Formula & Symmetry & System & Method & Remark & Result & experiment \\
\hline
melilite-type Ba$_2$CoGe$_2$O$_7$ & - & - & RS-DDH & - & computed maximum bandgap in the neighbourhood of the Fermi energy 4.396 eV; computed electronic gap between occupied and empty levels 4.396 eV; largest single-site spin moment (m$_{max}$) 2.616 Bohr magnetons & ordered moment 2.81 μB (melilite type, orthorhombic Cmm2 description, single crystal, for Co, 0 K, unpolarized single-crystal neutron diffraction) \\
SbFeO2F2 & C2/c & Se substituting for O, 1 in 12 & r2SCAN & - & lattice constant a 12.24 Å; b 5.039 Å; c lattice constant 5.590 Å; ⟨d⟩ from the doped site to its 3 NNs 2.519 Å; ΔV$_{atom}$/V$_{atom}$ 5.587 % & - \\
LiPdH & P4/mmm & neutral vacancy on the H sublattice, 48-atom host supercell & BEEF-vdW & - & near-Fermi-level density of states (DOS, window half-width ≈ 0.4 eV) 0.143 states/eV per atom & - \\
ordered In$_{0.125}$Ga$_{0.625}$Al$_{0.25}$N & P-4m2 & S-on-N substitution (next to 1 Al and 3 Ga), substituted fraction x = 1/16 & r²SCAN+D4 & doubtful & ΔE$_{sub}$ 2.1 eV & - \\
Ca$_2$MgSbBi & Cmc2$_1$ & - & r²SCAN+SOC & doubtful: it includes the strain energy of another functional's geometry & heat of formation -1.0 eV atom⁻¹ & - \\
ZrSnS$_4$(110) & Imma & 5.1 Å slab & LDA & - & ionization energy 6.2 eV & - \\
PdSe$_6$Cl$_2$ & P2$_1$/c & Te-on-Cl substitution, with 12.5% tellurium & mTASK & - & total magnetization of the cell 1.002 Bohr magnetons; largest single-site spin moment (m$_{max}$) 0.374 Bohr magnetons & - \\
Y$_2$CuGe$_6$(010) & Amm2 & 4.0 Å slab & PBEsol & - & near-Fermi-level density of states (DOS, window half-width ≈ 0.2 eV) 0.489 states/eV per atom & - \\
LaAl$_3$O$_6$(001) & C2/c & 5.4 Å slab & HISS & - & computed direct gap E$_g$,dir 5.800 eV & - \\
PbBrI & P-62m & - & r2SCAN & - & heat of formation -1.0 eV atom⁻¹ & - \\
LiH$_3$N$_3$C$_3$O$_3$Cl & R3m & neutral vacancy on the O sublattice, 28-atom simulation cell, with respect to the elemental phases & HSE06 & - & formation energy 4.3 eV & - \\
Na3GaF6 & R-3 & neutral F interstitial, 30-atom cell & r2SCAN & - & largest displacement magnitude among host-lattice atoms 0.997 Å & - \\
RhNiAuIn & F-43m & neutral Au on the Ni site, 32-atom host supercell & r2SCAN & - & near-Fermi-level density of states (DOS, window half-width ≈ 0.4 eV) 0.510 states/eV per atom & - \\
NiPS(100) & Pca2$_1$ & 10.9 Å slab & r2SCAN & - & WF 5.2 eV & - \\
MgTl$_2$SiTe$_3$Se & Cm & - & TASK & - & m$_e$* 0.41 mₑ & - \\
Tl3Cd2I7 & Pbam & (010) surface, 7.4 Å film & HSE06 & - & E$_{vac}$ − E$_{CBM}$ 3.3 eV & - \\
Nb4W3Mo2 & P-3m1 & (10-10) surface, 11.7 Å film & r²SCAN+SOC & doubtful & near-Fermi-level density of states (DOS, window half-width ≈ 0.2 eV) 0.768 states/eV per atom & - \\
La$_4$PdNi & P4/mcc & neutral vacancy on the La sublattice, 24-atom simulation cell, with respect to the elemental phases & r2SCAN & doubtful: it includes the strain energy of another functional's geometry & formation energy 0.9 eV & - \\
alpha-ThSi2-type strontium disilicide & - & - & r²SCAN+SOC & - & near-Fermi-level density of states (DOS, window half-width ≈ 0.4 eV) 0.282 states/eV per atom & - \\
Sc$_3$Pt$_7$Si$_4$ & P-1 & Nb-on-Sc substitution (16-fold site), substituted fraction x = 1/6 & PBEsol & - & ΔE$_{sub}$ 1.9 eV & - \\
NbMo$_2$Pt$_4$Al$_4$ & Cm & - & PBEsol & doubtful: the average over energy may be far from the value at the Fermi level itself, and can even change the other way & near-Fermi-level density of states (DOS, window half-width ≈ 0.4 eV) 0.599 states/eV per atom & - \\
Ni$_2$AuSn$_2$(11-20) & P3m1 & 4.3 Å slab & HSE12+SOC & - & near-Fermi-level density of states (DOS, window half-width ≈ 0.2 eV) 0.405 states/eV per atom & - \\
B2 TmAu & - & - & optPBE-vdW & - & near-Fermi-level density of states (DOS, window half-width ≈ 0.2 eV) 4.073 states/eV per atom; avg. Fermi velocity v$_F$ 1.112 10⁵ m/s; spin polarization near the Fermi level -84.63 %; largest single-site spin moment (m$_{max}$) 1.308 Bohr magnetons & - \\
AcSCl(110) & F-43m & 7.4 Å slab & HSE06 & - & E$_{vac}$ − E$_{CBM}$ 1.5 eV & - \\
Pt6AgSn & P4/mmm & neutral Pt-on-Sn antisite, 32-atom cell & r2SCAN & - & near-Fermi-level density of states (DOS, window half-width ≈ 0.4 eV) 0.860 states/eV per atom & - \\
Zr2MoGe2 & P4/mbm & (100) surface, 13.6 Å film & HISS+SOC & - & WF 4.0 eV & - \\
BaLaAl2Ge2 & P-3m1 & Hg substituting for Al, 1 in 8 & PBEsol & doubtful & ΔE$_{sub}$ 0.0 eV & - \\
Co$_4$NiSi$_5$ & P4/m & - & HSE06 & - & near-Fermi-level density of states (DOS, window half-width ≈ 0.4 eV) 0.273 states/eV per atom; spin polarization near the Fermi level -41.84 %; largest single-site spin moment (m$_{max}$) 0.828 Bohr magnetons & - \\
huanzalaite (magnesium wolframate) & - & Re-on-W substitution, substituted fraction x = 1/4 & PBEsol & - & total magnetization of the cell 1 Bohr magnetons & - \\
ordered LiAl$_{0.5}$Ga$_{0.5}$Te$_2$ & Pc & - & optB88-vdW & doubtful: it includes the strain energy of another functional's geometry & heat of formation -0.7 eV atom⁻¹ & - \\
Heusler HoAg2In & - & Mg_In center, 1 in 8 & MS0 & doubtful: it includes the strain energy of another functional's geometry & ΔE$_{sub}$ -3.0 eV & - \\
ScSi (scandium monosilicide) & P2$_1$/m & - & r2SCAN & - & near-Fermi-level density of states (DOS, window half-width ≈ 0.4 eV) 0.491 states/eV per atom & - \\